DFT results

Calculations on γ-Si3N4 (under +5.4% shear between [001] and [110]) with HSE06@PBE yield a calculated smallest direct gap of 3.948 eV. In the lab, unstrained Si3N4 (cubic spinel, Fd-3m) shows a band gap of 4.8 eV (powder, soft X-ray absorption and emission spectroscopy).

With PBEsol, we obtain for NbGa3 (space group I4/mmm) (at 10 gigapascals) a density of states within about 0.2 eV of the Fermi level of 0.147 states/eV per atom.

Calculations on LiBaLaTeO6 (space group F-43m) with r2SCAN yield a formation energy of -2.49 eV/atom.

With PET-MAD-S 1.6 (machine-learned potential), we obtain for SiO2 (space group I41/amd) (at 1.5 gigapascals) an enthalpy relative to the Fd-3m structure of 112.8 meV/atom.

Calculations on In2TeP (space group Imma) (at 4 gigapascals) with LDA yield a density of states within about 0.2 eV of the Fermi level of 0.185 states/eV per atom.

With MACE-MPA-0 (machine-learned potential), we obtain for Ir (at 3 gigapascals) a volume of 14.2 Å³/atom. Experiment gives Ir (Fm-3m) at ambient pressure a volume of 14.15 Å³/atom (diffraction).

With HSE06, we obtain for 3C-AlN a calculated smallest direct gap of 5.510 eV. As measured, AlN (F-43m) has a smallest direct gap of 5.93 eV (film, spectroscopic ellipsometry).

Calculations on Pb2SnTiO6 (space group Pm) with MACE-MPA-0 (machine-learned potential) yield a formation energy of -2.00 eV/atom.

With PBE, we obtain for ordered InTe0.5S0.5 (space group R-3m) (at 1.5 gigapascals) a lattice constant a of 4.211 Å, a lattice constant c of 20.42 Å, a density of 6.184 g/cm³, a mean distance to the nearest neighbour of 2.920 Å, a shortest distance from Te to its first shell of neighbours of 3.074 Å and a longest distance from Te to its first shell of neighbours of 3.074 Å.

With HSE06, we obtain for Sr2PbTiO6 (space group P4mm) a calculated smallest direct gap of 2.492 eV.

Calculations on ordered PbZr0.5Hf0.5O3 (space group R3m) with LDA yield a hole mass (harmonic mean over directions) of 0.716 m_e.

With PBE, we obtain for MnCoPd3Fe3 (space group Pmm2) a volume of 13.6 Å³/atom.